Computed values

3C-BaRuO3 by PBE → magnetic moment 0.42 Bohr magnetons per atom [measured: saturation moment per atom 0.16 μB (3C cubic perovskite)]
VNbO4 (Cmmm) by PBEsol → magnetic moment 0.31 Bohr magnetons per atom
Hf2 Nb1 O8 Ti1 (P-42m, No. 111), -1.6% uniaxial deformation along [001] by PBE → magnetic moment 0.08 Bohr magnetons per atom
FeCo2Cu (P4/mmm) by LDA → magnetic moment 1.38 Bohr magnetons per atom
spinel CdCr2Se4 by HSEsol → magnetic moment 0.86 Bohr magnetons per atom [measured: saturation moment per atom 0.849 μB (spinel, single crystal, 4.2 K, flux grown)]
Ir (Im-3m) by SCAN (remark: doubtful: the cell isn't fully relaxed) → magnetic moment 0.00 Bohr magnetons per atom
S2 Se2 V1 W1 (P-6m2, No. 187) by vdW-DF → magnetic moment 0.11 Bohr magnetons per atom
C1 Co2 Fe1 Sn1 (P4/mmm, No. 123), biaxial ε_∥ = +1.5%, (001) plane by r2SCAN → magnetic moment 0.81 Bohr magnetons per atom
Ce1 O1 Rb1 Se1 (Pmm2, No. 25), biaxial ε_∥ = +1.2%, (001) plane by PBEsol → magnetic moment 0.25 Bohr magnetons per atom
Fe7 O8 (R-3m, No. 166), -1.5% uniaxial deformation along [0001] by r2SCAN → magnetic moment 0.30 Bohr magnetons per atom
Mn2 Se1 Te1 (P-6m2, No. 187), -3.6% uniaxial deformation along [0001] by LAK → magnetic moment 0.00 Bohr magnetons per atom
Se1 V1 (Cmcm, No. 63), at a pressure of 2 GPa by mBJ → magnetic moment 0.00 Bohr magnetons per atom
Bi1 Mn2 O6 Sc1 (R3, No. 146), biaxial ε_∥ = -0.8%, (0001) plane by LDA+U → magnetic moment 0.80 Bohr magnetons per atom
Ag1 Co1 (Pm-3m, No. 221) by r2SCAN → magnetic moment 0.98 Bohr magnetons per atom
As1 Cl1 Mn2 (P-6m2, No. 187) by HSE06 → magnetic moment 0.00 Bohr magnetons per atom
La1 Mg1 O4 Ti1 (I4mm, No. 107) by r2SCAN → magnetic moment 0.14 Bohr magnetons per atom
CuCr2S4 (Fd-3m) by LDA → magnetic moment 0.72 Bohr magnetons per atom [measured: saturation moment per atom 0.654 μB (spinel, 4 K)]
CoFe2Ni (P4/mmm) by BLYP → magnetic moment 1.83 Bohr magnetons per atom
Cr1 Te3 Zn2 (Imm2, No. 44), at a pressure of 1.5 GPa by PBEsol → magnetic moment 0.67 Bohr magnetons per atom
Ba2 Fe1 Nb1 O6 (P4/mmm, No. 123), biaxial ε_∥ = +1.5%, (001) plane by PBE → magnetic moment 0.43 Bohr magnetons per atom
Cr1 N6 Nb3 Ti2 (P3m1, No. 156) by WC → magnetic moment 0.18 Bohr magnetons per atom
hcp Ni (P6_3/mmc, No. 194) by LDA → magnetic moment 0.65 Bohr magnetons per atom [measured: Ni (Fm-3m): saturation moment per atom 0.6 μB (bulk)]
Co1 Fe2 Mn1 (Pmmm, No. 47), -2.25% uniaxial deformation along [100] by PBEsol → magnetic moment 2.01 Bohr magnetons per atom
Mn2 S1 Te1 (Cm, No. 8) by LDA → magnetic moment 0.00 Bohr magnetons per atom